Calculated properties

Q: What does GGA-PBE give for Ti2AlC MAX phase [P6_3/mmc, No. 194] (under 9 GPa pressure) (remark: without LO-TO splitting)?
A: The highest Γ-point phonon frequency is 676 cm^-1.

Q: What does GGA-PBE give for Mg3HgO4 [Cmmm] (remark: without LO-TO splitting)?
A: The highest Γ-point phonon frequency is 545 cm^-1.

Q: What does GGA-PBEsol give for Nb1 P1 [I4_1md, No. 109] (remark: without LO-TO splitting)?
A: The highest Γ-point phonon frequency is 391 cm^-1.
Experimentally, it has a highest zone-centre phonon of 391 cm⁻¹ (single crystal, Raman at room temperature).

Task: estimate the Tersoff (force field) result for α-GaN (+3% isotropic strain within the (11-20) plane) (remark: without LO-TO splitting).
Answer: highest Γ-point phonon frequency 753 cm^-1
When unstrained GaN (P63mc) is measured, the highest zone-centre phonon is 692 cm⁻¹ (300 K, inelastic x-ray scattering).

Q: What does PET-OMat-S (machine-learned potential) give for Cs4Ti2S5 [Cm] (remark: without LO-TO splitting)?
A: The highest Γ-point phonon frequency is 456 cm^-1.

Q: What does GFN1-xTB (tight binding) give for a sheet of MoSe2 (-0.5% biaxial strain in its plane) (remark: without LO-TO splitting)?
A: The highest Γ-point phonon frequency is 304 cm^-1.

Task: estimate the GGA-PBEsol result for chalcopyrite NaPN2 (-2.4% isotropic strain within the (001) plane) (remark: without LO-TO splitting).
Answer: highest Γ-point phonon frequency 1107 cm^-1

Task: estimate the PET-OMAD-S (machine-learned potential) result for Cd1 Mg1 O3 Zn1 [P3m1, No. 156] (uniaxial strain ∥ [0001]: +4.5%, transverse dimensions constant) (remark: without LO-TO splitting).
Answer: highest Γ-point phonon frequency 539 cm^-1

Task: estimate the SevenNet-l3i5 (machine-learned potential) result for TaPbSe2 [P-6m2] (-3% uniaxial strain along [11-20], other dimensions held) (remark: without LO-TO splitting).
Answer: highest Γ-point phonon frequency 261 cm^-1

Task: estimate the AIREBO (force field) result for diamond (C) (+3% isotropic strain within the (110) plane) (remark: without LO-TO splitting).
Answer: highest Γ-point phonon frequency 1559 cm^-1
When unstrained C (diamond, Fd-3m) is measured, the highest zone-centre phonon is 1332 cm⁻¹ (single crystal, Raman).

Q: What does r²SCAN give for LaRh3Si2 [P6/mmm] (remark: without LO-TO splitting)?
A: The highest Γ-point phonon frequency is 394 cm^-1.

Q: What does PET-OMat-S (machine-learned potential) give for Au1 Cd1 Sb1 [F-43m, No. 216] (remark: without LO-TO splitting)?
A: The highest Γ-point phonon frequency is 95 cm^-1.

Task: estimate the GGA-PBE result for Ga2 Hg1 S4 [I-4, No. 82] (keeping the HgGa2Se4 lattice) (remark: without LO-TO splitting).
Answer: highest Γ-point phonon frequency 302 cm^-1

Q: What does SevenNet-l3i5 (machine-learned potential) give for Li2TaNbS6 [R-3] (remark: without LO-TO splitting)?
A: The highest Γ-point phonon frequency is 429 cm^-1.

Task: estimate the GGA-PBE result for Au3Cu [Pm-3m] (+1.5% biaxial strain in the (001) plane) (remark: without LO-TO splitting).
Answer: highest Γ-point phonon frequency 151 cm^-1

Task: estimate the GGA-PBE result for orthorhombic perovskite BaTiO3 (remark: without LO-TO splitting).
Answer: highest Γ-point phonon frequency 551 cm^-1
In the lab, it shows a highest zone-centre phonon of 532 cm⁻¹ (Raman scattering).

Task: estimate the SevenNet-0 (machine-learned potential) result for Ba2 O6 Pb1 Zr1 [P4/mmm, No. 123] (remark: without LO-TO splitting).
Answer: highest Γ-point phonon frequency 677 cm^-1

Q: What does r2SCAN+D3(BJ) give for Mo1 S1 Te1 [R3m, No. 160] (remark: without LO-TO splitting)?
A: The highest Γ-point phonon frequency is 417 cm^-1.

Task: estimate the GGA-PBE result for Ba2 O6 Pb1 Sn1 [P4/mmm, No. 123] (remark: without LO-TO splitting).
Answer: highest Γ-point phonon frequency 642 cm^-1

Q: What does LDA give for Cu1 K1 N2 Ti1 [P-4m2, No. 115] (-0.5% isotropic strain within the (001) plane) (remark: without LO-TO splitting)?
A: The highest Γ-point phonon frequency is 566 cm^-1.

Q: What does GFN1-xTB (tight binding) give for Ag7 Li1 [Fm-3m, No. 225] (remark: without LO-TO splitting)?
A: The highest Γ-point phonon frequency is 210 cm^-1.

Q: What does PET-OMat-S (machine-learned potential) give for Au2 Cu1 Sn1 [P3m1, No. 156] (remark: without LO-TO splitting)?
A: The highest Γ-point phonon frequency is 193 cm^-1.

Task: estimate the GGA-PBEsol result for a 2D sheet of S2 W1 (strained +2% along both in-plane axes) (remark: without LO-TO splitting).
Answer: highest Γ-point phonon frequency 428 cm^-1

Q: What does LDA give for ordered YGa0.5Al1.5N3 [P3m1, No. 156] (remark: without LO-TO splitting)?
A: The highest Γ-point phonon frequency is 722 cm^-1.